Computed values

Formula & Space group & Case & Functional & Remark & Result & measured \\
\hline
ordered Cd$_{0.8}$Zn$_{0.2}$Se & I$\bar{4}$ & ε$_{biax}$ = -2.4% in the (001) plane & r2SCAN & - & average electron effective mass 0.10 m₀ & - \\
rock salt tin monotelluride & Fm$\bar{3}$m & -1.6% strain applied along the [001] axis & PET-MAD-S 1.6 (machine-learned potential) & - & V/N 32.1 Å³/atom & unstrained SnTe (Fm-3m): volume 31.11 Å³/atom (diffraction) \\
Ni7Sn & P-6m2 & - & PBEsol & - & mean density of states in a window of roughly ±0.2 eV centred on E$_F$ 1.577 states/eV per atom; spin polarization near the Fermi level -59.74 %; maximum local spin moment 0.550 Bohr magnetons; MAE per atom (> 0 for easy axis) 0.004 meV/atom; magnetocrystalline anisotropy energy per unit volume (positive values favor an easy axis) 0.055 MJ/m³; atomic orbital magnetic moment (most magnetic element) 0.030 Bohr magnetons & - \\
C$_2$ClNO & P$\bar{1}$ & at 1.5 gigapascals & rev-vdW-DF2 & - & V/N 15.2 Å³/atom & - \\
CaCd$_2$AsSb & P3m1 & lattice parameters set to CaMg$_2$AsSb values & LDA & - & computed bandgap 0.00 eV & - \\
lead silicide Pb$_3$Si$_{13}$ & R3m & at 6 gigapascals & PBEsol & - & mean density of states in a window of roughly ±0.4 eV centred on E$_F$ 0.181 states/eV per atom & - \\
C$_2$Si$_3$ & Imma & - & TM & doubtful: it includes the strain energy of another functional's geometry & heat of formation 0.34 eV/atom & - \\
ordered In$_{0.6}$Al$_{0.4}$N & C2/m & - & HSE06 & - & computed bandgap 2.37 eV & In0.6Al0.4N (alloy, P63mc): optical gap 2.3 eV (film, 298 K, apparent gap, high residual carrier concentration, optical transmittance) \\
PdTe$_2$Br$_6$ & P$\bar{1}$ & at 8 gigapascals & r²SCAN+D3(BJ) & - & average electron effective mass 0.45 m₀ & - \\
strontium indium arsenide SrIn$_4$As$_2$ & C2/m & lattice parameters set to BaIn$_4$As$_2$ values & r2SCAN & - & mean density of states in a window of roughly ±0.2 eV centred on E$_F$ 0.394 states/eV per atom & - \\
BZO & I4/mcm & under +4.5% shear between [100] and [001] & optPBE-vdW & - & E$_{onset}$ (α = 10 μm⁻¹) 4.007 eV; reflectivity at 589 nm 15.44 %; refractive index n (λ = 589 nm) 2.294; absorption index k at 589 nm 0.000; refractive index n (λ = 193 nm) 1.799; absorption index k at 193 nm 1.435 & - \\
NiAs-type aluminum arsenide & P6$_3$/mmc & ε$_{biax}$ = +1% in the (0001) plane & r2SCAN & - & mean density of states in a window of roughly ±0.2 eV centred on E$_F$ 0.136 states/eV per atom; strain energy per atom 1.978 meV/atom; average in-plane normal stress (+ tensile, − compressive) 1.839 GPa & - \\